First-principles data

Task: estimate the PBE+D3(BJ) result for S$_{3}$TeW$_{2}$ (space group Imm2, orthorhombic) (-1.2% isotropic strain within the (010) plane).
Answer: average volume per atom 19.0 Å³ per atom

Q: What does r2SCAN give for O$_{8}$Ru$_{2}$TiW (space group P2/m, monoclinic) (uniaxial strain ε = -0.75% along [001])?
A: The lattice parameter a is 4.773 Å, the cell parameter along the b axis is 2.867 Å, the c-axis lattice parameter is 9.416 Å, the D$_{calc}$ is 7.242 g/cm^3, the average distance from each atom to its closest neighbor is 1.945 Å and the d$_{min}$(Ti–first shell) is 1.928 Å.

Q: What does PET-OMat-S+D3(BJ) (machine-learned potential) give for Se$_{3}$TeZn$_{4}$ (space group P$\bar{4}$3m, cubic) (under 4 GPa pressure)?
A: The average volume per atom is 22.6 Å³ per atom.

Task: estimate the rigid-ion Morse (force field) result for BaAl2ZrO6 (space group R32) (at 12 GPa).
Answer: average volume per atom 10.3 Å³ per atom

Task: estimate the PBE result for Si2CSn (space group Pmm2) (at 2.5 GPa).
Answer: electronic density of states near the Fermi level (within about 0.2 eV) 0.243 states/eV per atom and mean Fermi speed 8.746 10⁵ m/s

Q: What does revTPSS give for YRu3Si2 (space group P6/mmm) (-1.5% biaxial strain in the (11-20) plane)?
A: The electronic density of states near the Fermi level (within about 0.2 eV) is 0.860 states/eV per atom.

Task: estimate the PBEsol result for WMoN2 (space group P63/mmc) (-0.8% biaxial strain in the (0001) plane).
Answer: out-of-plane strain normal to (0001) 0.458 %

Task: estimate the PBEsol result for As$_{3}$PTa$_{2}$ (space group Cm, monoclinic) (uniaxial strain ε = -2% along [001]).
Answer: lattice parameter a 9.198 Å, cell parameter along the b axis 3.345 Å, c-axis lattice parameter 7.543 Å, D$_{calc}$ 10.07 g/cm^3, average distance from each atom to its closest neighbor 2.551 Å and d$_{min}$(As–first shell) 2.405 Å

Experimentally, ZnS (F-43m) has a band gap of 3.66 eV (zincblende, 300 K).
Task: estimate the PBE0 result for zinc-blende ZnS (space group F-43m).
Answer: calculated lowest direct bandgap 4.145 eV

Task: estimate the revPBE result for AuC$_{2}$N$_{2}$Rb (space group R$\bar{3}$, rhombohedral) (+1.6% isotropic strain within the (0001) plane).
Answer: elastic strain energy 0.409 meV/atom and mean in-plane stress σ$_{∥}$ (positive = tensile) 0.132 GPa

Q: What does LDA give for AlIn$_{4}$P$_{2}$Sb$_{3}$ (space group Imm2, orthorhombic) (+0.5% isotropic strain within the (001) plane) (remark: doubtful: the gap is so narrow that the bands may be crossed or inverted)?
A: The calculated lowest direct bandgap is 0.030 eV.

Q: What does TPSS give for BiO$_{6}$Sr$_{2}$V (space group I4/m, tetragonal) (remark: doubtful: it includes the strain energy of another functional's geometry)?
A: The ΔH$_{f}$ is -2.32 eV atom⁻¹.

Task: estimate the PBE result for MgO$_{4}$Zn$_{3}$ (space group Pmm2, orthorhombic) (uniaxial strain ε = -1.6% along [100]) (remark: doubtful).
Answer: m$_{h}$* (harmonic average over directions) 0.609 m₀

Q: What does mBJ give for Cd$_{3}$Hg$_{2}$Se$_{5}$ (space group I$\bar{4}$m2, tetragonal) (-3.6% isotropic strain within the (110) plane)?
A: The calculated lowest direct bandgap is 1.010 eV.

Task: estimate the PBE result for CN$_{3}$Ta$_{2}$V$_{2}$ (space group P3m1, trigonal).
Answer: D$_{calc}$ 10.92 g/cm^3, average distance from each atom to its closest neighbor 2.119 Å, lattice parameter a 2.919 Å, c-axis lattice parameter 10.68 Å and average V-site bond length (6 nearest neighbors) 2.108 Å

Task: estimate the PBEsol result for Si$_{4}$Ti$_{2}$VZr (space group Pmmm, orthorhombic) (under 10 GPa pressure).
Answer: electronic density of states near the Fermi level (within about 0.2 eV) 0.554 states/eV per atom

Q: What does PW91 give for NbO$_{10}$TaV$_{2}$ (space group Amm2, orthorhombic) (+2% isotropic strain within the (001) plane) (remark: doubtful)?
A: The m$_{h}$* (harmonic average over directions) is 2.086 m₀.

Task: estimate the PBEsol result for K2AgGaH6 (space group Fm-3m) (at 6 GPa).
Answer: lattice parameter a 7.512 Å, D$_{calc}$ 4.103 g/cm^3, average distance from each atom to its closest neighbor 2.004 Å, d$_{min}$(H–first shell) 1.829 Å, longest H–X distance (X = first-shell neighbor) 1.927 Å and relative volume change -8.956 %

Task: estimate the PET-OMat-S (machine-learned potential) result for S$_{8}$Sn$_{3}$V (space group R$\bar{3}$m, rhombohedral).
Answer: Hill shear modulus 23.39 GPa, Hill-averaged Young's modulus 58.05 GPa, C11 66.10 GPa, C12 21.03 GPa, C13 19.49 GPa and C33 85.58 GPa

Experimentally, CdTe (F-43m) has a band gap of 1.5 eV (single crystal, 300 K, photoacoustic absorption edge).
Task: estimate the HSE06@PBE result for CdTe (space group P6$_{4}$22, hexagonal).
Answer: calculated lowest direct bandgap 0.898 eV

Q: What does PBE give for Ti2HgCd (space group Fm-3m) (remark: without LO-TO splitting)?
A: The highest optical phonon frequency at Γ is 197 cm^-1.

Q: What does LDA give for In$_{2}$SSe (space group P$\bar{1}$, triclinic) (remark: doubtful: it includes the strain energy of another functional's geometry)?
A: The relative energy vs. P21/m ordering is -0.830 meV/atom.

Q: What does PET-MAD-S 1.6+D3(BJ) (machine-learned potential) give for F$_{8}$HfZr (space group P2, monoclinic) (remark: without LO-TO splitting)?
A: The highest optical phonon frequency at Γ is 570 cm^-1.

Task: estimate the PBE result for HfO$_{6}$Sn$_{2}$Zr (space group P4/mmm, tetragonal) (remark: doubtful).
Answer: m$_{h}$* (harmonic average over directions) 0.407 m₀

Q: What does PBE0@PBE give for N$_{2}$OSi$_{2}$ (space group Cmc2$_{1}$, orthorhombic) (+2.4% isotropic strain within the (010) plane)?
A: The calculated VBM–CBM gap is 6.81 eV.

Task: estimate the HSE06 result for HfO$_{5}$W (space group Pm, monoclinic) (under 5 GPa pressure).
Answer: calculated VBM–CBM gap 2.79 eV

Experiment gives HgTe (F-43m) a volume of 33.70 Å³/atom (diffraction).
Q: What does r2SCAN give for cubic HgTe (space group F$\bar{4}$3m, cubic)?
A: The average volume per atom is 35.6 Å³ per atom.

Task: estimate the PET-OMat-S (machine-learned potential) result for C$_{3}$Ge$_{2}$Sn$_{5}$ (space group Imm2, orthorhombic) (remark: without LO-TO splitting).
Answer: highest optical phonon frequency at Γ 561 cm^-1

Q: What does PBE+rVV10L give for B$_{2}$NSb (space group P$\bar{6}$m2, hexagonal)?
A: The average volume per atom is 15.6 Å³ per atom.

Task: estimate the PW91 result for CGe$_{2}$Si$_{2}$Zr (space group P3m1, trigonal) (remark: doubtful: it includes the strain energy of another functional's geometry).
Answer: ΔH$_{f}$ 0.16 eV atom⁻¹

Q: What does rigid-ion Morse (force field) give for rutile O$_{2}$Sn (space group P4$_{2}$/mnm, tetragonal) (uniaxial strain ε = -2% along [001])?
A: The elastic strain energy is 5.448 meV/atom and the uniaxial stress (tension positive) is -7.326 GPa.

Experimentally, Ni (Fm-3m) has a saturation moment per atom of 0.62 μB (ground state).
Task: estimate the r2SCAN result for fcc Ni.
Answer: net magnetic moment μ 0.72 Bohr magnetons per atom